DFT results

When NiLuLiGe [#216] (on the lattice of LiLuNiSi) is calculated with LAK, the computed smallest direct gap is 1.110 eV. We ran HSE06@PBE on HgK4P2 [#166] and found that its computed smallest direct gap is 1.664 eV. When VBaAsO6 [#149] is calculated with r2SCAN+rVV10, the computed smallest direct gap is 1.790 eV. When C2H3AuClN [#11] (at 0.5 GPa) is calculated with GW (G0W0 from r2SCAN), the computed smallest direct gap is 5.782 eV. We ran GW (G0W0 from r2SCAN) on BiBa2Cl [#166] and found that its computed smallest direct gap is 1.915 eV. When ordered Al0.5In1.5Ge2O7 [#166] is calculated with GGA-PBEsol, the computed smallest direct gap is 1.640 eV. When SrTe3 [#113] (at 1 GPa) is calculated with GAM, the computed smallest direct gap is 0.983 eV. We ran WC on kesterite-type copper zinc germanium selenide (remark: doubtful: the gap is so narrow that the bands may be crossed or inverted) and found that its computed smallest direct gap is 0.096 eV. Measurements on it find a band gap of 1.38 eV (powder, diffuse reflectance). When ordered In0.5Ga0.5S0.5Se0.5 [#160] is calculated with evGW@r2SCAN, the computed smallest direct gap is 1.898 eV. We ran HSE06+D3 on cubic perovskite lanthanum gallate and found that its computed smallest direct gap is 5.034 eV. In experiments on LaGaO3 (Pnma), the band gap is 4.4 eV. We ran HSE06 on ordered Rb2MgSn0.5Si0.5 [#38] and found that its computed smallest direct gap is 0.661 eV and its hole mass (harmonic mean over directions) is 1.213 m_e. When ordered Mg0.2Cd0.4Hg0.4Te [#44] (+4.5% biaxial strain in the (001) plane) is calculated with r2SCAN0, the computed smallest direct gap is 1.438 eV. When SrPdO3 [P63/mmc] (on the lattice of SrNiO3) is calculated with HSE06, the computed smallest direct gap is 3.036 eV. We ran HSE06 on silicon carbide [#156] (-2% biaxial strain in the (11-20) plane) and found that its computed smallest direct gap is 3.798 eV and its hole mass (harmonic mean over directions) is 0.532 m_e. Experimentally, unstrained SiC (cubic, F-43m) has a smallest direct gap of 6.0 eV (300 K). Experimentally, unstrained SiC (α, P63mc) has a hole mass of 1 m_e (weighted average). We ran MS1 on ordered Al0.5In0.5P0.25As0.25Sb0.5 [#38] and found that its computed smallest direct gap is 0.447 eV. We ran DD-r2SCANH on rutile tin dioxide (+0.75% shear strain between [110] and [001]) and found that its computed smallest direct gap is 3.856 eV. Experimentally, unstrained SnO2 (P42/mnm) has a band gap of 3.6 eV (300 K, optical).